Simulation summary

crystal; space group; case; theory; remark; result; experiment
MgAg2Cu; I4/mmm; (100)-oriented surface, 8.0 Å film; r²SCAN; -; surface energy 1.1 J/m2; -
Hf2TiSnS6Se2; Cm; -; r²SCAN+D3(BJ); -; "mean distance from Ti to its 6 nearest neighbours 2.484 Å; mean distance from Sn to its 6 nearest neighbours 2.584 Å"; -
Ba8Sr2Ca; P-1; neutral strontium vacancy defect, 33-atom cell; r²SCAN+SOC; -; density of states within about 0.4 eV of the Fermi level 1.525 states/eV per atom; -
Nb2VSi2; P4/mbm; neutral silicon vacancy defect, 30-atom cell; r²SCAN; -; density of states within about 0.4 eV of the Fermi level 0.582 states/eV per atom; -
MoIr2Rh; Cmcm; manganese incorporated on the rhodium sublattice, 1 in 8; HSE06; -; density of states within about 0.4 eV of the Fermi level 0.485 states/eV per atom; -
CaScPt2Al; I-4m2; (100)-oriented surface, 8.3 Å film; GGA-PBEsol; -; density of states within about 0.2 eV of the Fermi level 0.612 states/eV per atom; -
Y2AgZn4Al3; P-4m2; neutral zinc vacancy defect (site 2 of 3), 30-atom cell; LDA; -; density of states within about 0.4 eV of the Fermi level 0.467 states/eV per atom; -
CaMgSc2Zn4; R-3m; (10-10)-oriented surface, 6.8 Å film; HSE06; doubtful: it includes the strain energy of another functional's geometry; surface energy 1.1 J/m2; -
MgZn3Te4; P3m1; (11-20)-oriented surface, 10.8 Å film; HSE06; -; calculated smallest direct gap 2.860 eV; bulk MgZn3Te4 (alloy, F-43m): band gap = 2.4 eV (UV-vis-NIR transmittance)
SrMnSi; P4/nmm; (100)-oriented surface, 3.9 Å film; HSE06; -; calculated band gap 0.0 eV; -
ThSiSe; I4/mmm; antimony incorporated on the silicon sublattice, 1 in 10; r²SCAN+rVV10; -; density of states within about 0.4 eV of the Fermi level 0.203 states/eV per atom; -
BeZn3SeTe3; Cm; (010)-oriented surface, 10.3 Å film; HSE06; -; surface energy 0.2 J/m2; -